Computed values

Ta3Tc3BP2 (P-62m, no. 189), compare: mixture by BEEF-vdW => BEEF-vdW formation energy -0.640 eV atom⁻¹, BEEF-vdW ensemble standard deviation of the formation energy 0.141 eV atom⁻¹, ensemble error estimate for the energy with respect to the mixture of competing phases 44 meV/atom, fraction of the ensemble in which it is lower in energy than the mixture of competing phases 31 %
BaSeO4 (Cmcm, no. 63) by HSE06 with spin-orbit coupling => offset of the lowest direct bandgap above the fundamental bandgap (HSE06 hybrid functional with spin–orbit interaction) 0.10 eV, SOC-induced band gap narrowing (HSE06) 0.00 eV
AgNiF4 (P-1) by PBE => formation energy -1.40 eV atom⁻¹
DyTl (Pm-3m, no. 221) by r2SCAN => mean atomic volume 26.8 A^3/atom [experimental value: volume = 26.22 Å³/atom (diffraction)]
CuMn2Ge2O6(OH)4 (P21/c) by r2SCAN => mean atomic volume 8.8 A^3/atom
Pa2O (I4_1/amd, no. 141) by r2SCAN => formation energy -1.70 eV atom⁻¹
PdF4 (Pna2_1, no. 33) by r2SCAN => magnetization M 0.00 μ_B/atom
Cs2V2HBr5 (Amm2, no. 38) by r2SCAN+U => mean atomic volume 31.1 A^3/atom
Cs2Fe2O3Se (Pma2, no. 28) by r2SCAN => mean atomic volume 22.4 A^3/atom
NbIn8S (P-3m1, no. 164) by r2SCAN => mean atomic volume 24.7 A^3/atom
Ag2Fe4Se2S5 (C2, no. 5) by r2SCAN => formation energy -0.41 eV atom⁻¹
Li2FeO4 (I-4, no. 82) by PBE => magnetization M 0.00 μ_B/atom
K2VAsO5 (Pm) by HSE06 => calculated minimum vertical gap between the valence and conduction bands 2.72 eV
RaMnO2 (P4_12_12, no. 92) by r2SCAN+U => magnetization M 0.00 μ_B/atom
MgRh2B2 (Fddd, no. 70) by r2SCAN => magnetization M 0.00 μ_B/atom
LaMg4Si3 (P4/mmm) by r2SCAN => ρ 3.11 g/cc, energy relative to competing phases 39 meV/atom, cohesive energy E_c 3.46 eV atom⁻¹, electronic density of states at the Fermi level N(E_F) 0.28 per eV per atom
Al2VO4(PO4) (P2_12_12, no. 18) by r2SCAN => calculated minimum vertical gap between the valence and conduction bands 3.92 eV
SrCaBiS4 (P-1) by r2SCAN+rVV10 => calculated minimum vertical gap between the valence and conduction bands 0.79 eV
RbTi3O5N (C2/m, no. 12) by r2SCAN+rVV10 => ρ 3.93 g/cc, energy relative to competing phases 16 meV/atom, cohesive energy E_c 6.38 eV atom⁻¹
SrNiSbH (Pnma, no. 62) by r2SCAN => mean atomic volume 18.6 A^3/atom
LiBaVO4 (P6_3, no. 173) by r2SCAN => ρ 4.00 g/cc, energy relative to competing phases 36 meV/atom, cohesive energy E_c 5.69 eV atom⁻¹
Li3AlP2 (Ibam, no. 72) by HSE06 => calculated minimum vertical gap between the valence and conduction bands 2.43 eV [experimental value: Li3AlP2 (orthorhombic, Cmce): band gap = 2.75 eV (approximate value)]
AuI2Br (P-1, no. 2) by r2SCAN+rVV10 => lattice energy 164.7 kJ mol⁻¹
CsMnCu3Au4 (Cm, no. 8) by r2SCAN => compression modulus 71 GPa
Mg5B14 (P6/mmm, no. 191) by PBE => compression modulus 162 GPa
PrNiO3 perovskite (Pnma, no. 62) by r2SCAN+U (remark: 4f moments left out) => magnetization M 0.20 μ_B/atom
LaCoBr (P-3m1), double counting: following, kelvin: 600 by PBEsol+DMFT at 600 K, paramagnetic => paramagnetic DMFT band gap 0.0 eV, DMFT mass enhancement 1.6, Sommerfeld constant per formula unit calculated within DMFT 14.2 mJ/(mol K²), largest long-lived local moment of the paramagnet along a single axis from dynamical mean-field theory 0.3 Bohr magnetons, maximum DMFT instantaneous local moment √⟨m_z²⟩ 1.45 Bohr magnetons
ZrFe6Ga6 (Immm, no. 71) by r2SCAN => ρ 7.75 g/cc, energy relative to competing phases -28 meV/atom, cohesive energy E_c 4.17 eV atom⁻¹, electronic density of states at the Fermi level N(E_F) 0.37 per eV per atom
Rb2NaRuCl6 (P-3m1) by r2SCAN+rVV10 (remark: the magnetic order is undecided) => maximum magnetic moment on an individual atom 0.74 Bohr magnetons, saturation magnetisation μ_0M_s 0.00 T, energy of the lowest non-ferromagnetic order relative to the ferromagnetic state 0.0 meV per magnetic atom
TiTa2GaC2 (P6_3/mmc, no. 194), spin-unpolarized by PBE => ρ 10.72 g/cc, cohesive energy E_c 7.33 eV atom⁻¹, electronic density of states at the Fermi level N(E_F) 0.32 per eV per atom
K2CaCrCl6 (P-1, no. 2) by r2SCAN+rVV10 => formation energy -2.22 eV atom⁻¹
Pd2GaBr7 (P-1, no. 2) by r2SCAN+rVV10 => lattice energy 233.5 kJ mol⁻¹